Computed values

1. Ga3AlO6 (R3): HSE06@PBE calculated widest gap near the Fermi level 5.074 eV, calculated gap between filled and empty levels 5.074 eV; vs measured: Al0.5Ga1.5O3 (alloy, monoclinic beta, C2/m): band gap = 5.15 eV (film, XPS energy loss onset)